First-principles data

PbZn3Se2Te2 (space group Cm), -1.2% biaxial strain in the (010) plane by HSE06@PBE => calculated smallest direct gap 2.004 eV
Sb2SSeI2, nanosheet, -3% biaxial strain in its plane by PBE+D3(BJ) => electron affinity 4.28 eV
TiNbO4 (space group P21/c) by revTPSS => calculated band gap 0.00 eV
LaPt4In (space group F-43m) by r2SCAN => density of states within about 0.2 eV of the Fermi level 0.430 states/eV per atom
ordered CsAgSi0.5Ge0.5O3 (space group C2) by r2SCAN => formation energy -1.67 eV/atom
ordered Ga0.2Al0.8As (space group I-4) by RPBE (remark: doubtful) => mean electron effective mass 0.10 m_e
CaPbNb2O6 (space group P4mm) by LDA (remark: doubtful: it includes the strain energy of another functional's geometry) => formation energy -2.68 eV/atom
Mg2PdAl (space group F-43m) by PBEsol => lowest optical phonon at the zone centre (negative if imaginary) 117.7 cm⁻¹
ordered GaAs0.75Sb0.25 (space group Amm2) by GFN1-xTB (tight binding) => volume 25.3 Å³/atom
Zn3STe2 (space group C222), +2.4% biaxial strain in the (001) plane by PBE => hole mass (harmonic mean over directions) 0.218 m_e, energy relative to the unstrained cell 5.695 meV/atom, mean in-plane stress, positive in tension 1.380 GPa
Fe3CoPt3 (space group Cm) by PBE (remark: doubtful: it includes the strain energy of another functional's geometry) => formation energy -0.10 eV/atom
TiAl (space group P3m1) by TPSS (remark: doubtful: it includes the strain energy of another functional's geometry) => formation energy -0.11 eV/atom; vs experimental value: TiAl (P4/mmm): formation enthalpy = -73 kJ/mol
Ge3Si5 (space group Amm2), +4.5% biaxial strain in the (001) plane, other dimensions held by CHGNet 0.3.0 (machine-learned potential) => energy relative to the unstrained cell 29.27 meV/atom, mean in-plane stress, positive in tension 4.952 GPa
Mn2AuIn (space group P4/mmm), -2% biaxial strain in the (110) plane by PBE => strain normal to the (110) plane 1.160 %
Lu (space group P63/mmc), at 4 GPa by vdW-DF2 => volume 27.8 Å³/atom; vs experimental value: Lu (P63/mmc) at ambient pressure: volume = 29.50 Å³/atom (diffraction)
ordered InP0.75As0.25 (space group I-42m) by r2SCAN => hole mass (harmonic mean over directions) 0.134 m_e, shear modulus (Hill average) 33.18 GPa, Young's modulus (Hill average) 85.17 GPa, elastic constant C11 94.26 GPa, elastic constant C12 51.21 GPa
MgCoO2 (space group Pmmm) by PET-OMat-S (machine-learned potential) => bulk modulus 154 GPa
Ti4CN3 (space group Pm-3m), at 7.5 GPa by PET-MAD-S 1.6 (machine-learned potential) => bulk modulus 272 GPa
B1 SiC by LDA => formation energy 0.36 eV/atom; vs experimental value: SiC (cubic, beta, F-43m): formation enthalpy = -65.3 kJ/mol (298.15 K)
TiNbCN (space group P4/mmm) by MACE-MPA-0 (machine-learned potential) => bulk modulus 295 GPa
Zr2O3S (space group Pmm2), -1% biaxial strain in the (001) plane by PBE => calculated band gap 1.73 eV
L11 NiCu (space group R-3m), -1.6% uniaxial strain along [1-100] by PET-MAD-S 1.6 (machine-learned potential) => energy relative to the unstrained cell 1.945 meV/atom, uniaxial stress, positive in tension -3.589 GPa
LiAsO3 (space group R-3c), +1% biaxial strain in the (0001) plane by PBEsol => mean electron effective mass 0.41 m_e
CsCl-type IrAl, -1% uniaxial strain along [111] by MACE-MPA-0 (machine-learned potential) => volume 13.6 Å³/atom